First-principles data

[HISS+SOC] YNi2B2 (yttrium nickel boride) (space group Fddd, no. 70): calculated band gap = 0.00 eV
[rSCAN] MgCoIrSn intermetallic (space group F-43m, no. 216), lattice parameters set to MgRuIrSn values: calculated band gap = 0.00 eV
[TM] CrFeIr2 intermetallic (space group Pmmm, no. 47), ε_biax = +2% in the (001) plane (remark: doubtful): calculated band gap = 0.00 eV
[DSH] KLaS2 (space group R-3m): calculated band gap = 4.28 eV [experiment: KLaS2 (R-3m): band gap 3.82 eV (doped, band edge in photoluminescence excitation)]